Compound; Symmetry; System; experiment; Theory; Remark; Highest zone-center phonon frequency [cm-1]
PbCdS₂; P4̄m2, #115; -; -; LDA; without LO-TO splitting; 268
NbTa₃S₁₀; Pmm2, #25; -; -; SevenNet-0 (machine-learned potential); without LO-TO splitting; 435
ZrSSe; -; sheet; -; LDA; without LO-TO splitting; 328
wurtzite AlN; P6₃mc, #186; at 12 GPa; AlN (F-43m): highest zone-centre phonon = 646 cm⁻¹ (film, infrared spectroscopic ellipsometry); GGA-PBE; without LO-TO splitting; 753
Al₃YN₄; Cmmm, #65; -; -; MACE-MPA-0 (machine-learned potential); without LO-TO splitting; 753
MoTaSe₄; -; freestanding sheet, +3% uniaxial strain in its plane, at right angles to a shortest lattice vector; -; PET-MAD-S 1.6 (machine-learned potential); without LO-TO splitting; 312
Ga2SeS; R3m; -; GaSe0.5S0.5 (alloy, layered hexagonal, P63/mmc): highest zone-centre phonon = 340 cm⁻¹ (Raman spectroscopy); PBEsol+D3(BJ); without LO-TO splitting; 343
SrBaO₄; I422, #97; -; -; MACE-MPA-0 (machine-learned potential); without LO-TO splitting; 804
Au₃Hf; R3̄m, #166; -; -; PET-OMat-S (machine-learned potential); without LO-TO splitting; 133
CdZnGe2O6; R3; -; -; GGA-PBEsol; without LO-TO splitting; 673
cubic perovskite MgKF₃; Pm3̄m, #221; -0.5% biaxial strain in the (110) plane; unstrained MgKF3 (Pm-3m): highest zone-centre phonon = 456.7 cm⁻¹ (single crystal, infrared reflectivity at room temperature); GGA-PBE; without LO-TO splitting; 445
L10 PtFe; P4/mmm, #123; -; -; GGA-PBEsol; without LO-TO splitting; 239
NbTaP₂; Imm2, #44; +3% biaxial strain in the (001) plane, other dimensions held; -; GGA-PBEsol; without LO-TO splitting; 377
PbSnO2S; P4/mmm; -; -; GGA-PBE; without LO-TO splitting; 587
CsAsBr₄; Cmmm, #65; -; -; PET-OMAD-S (machine-learned potential); without LO-TO splitting; 200
InTiMgC; P6̄m2, #187; -; -; SevenNet-l3i5 (machine-learned potential); without LO-TO splitting; 495
α-PbCsI₃; -; at 1 GPa; -; GGA-PBEsol; without LO-TO splitting; 97
MoAl2; P4/mmm; -1.5% biaxial strain in the (001) plane; -; PET-OMat-S (machine-learned potential); without LO-TO splitting; 396
Pb2MgF6; P-3m1; -; -; PET-MAD-S 1.6 (machine-learned potential); without LO-TO splitting; 534
Bi₃Al₂In; P3m1, #156; -; -; GGA-PBE; without LO-TO splitting; 273
matlockite PbFCl; -; -; -; AM05; without LO-TO splitting; 284
TaScO₄; I4̄m2, #119; -; -; SevenNet-l3i5 (machine-learned potential); without LO-TO splitting; 658
P; Cmce, #64; at 2 GPa; P (orthorhombic A17 black phosphorus, Cmce) at ambient pressure: highest zone-centre phonon = 467 cm⁻¹ (Raman); LDA; without LO-TO splitting; 448
Al₆GaPAs₆; Imm2, #44; -; -; GFN1-xTB (tight binding); without LO-TO splitting; 408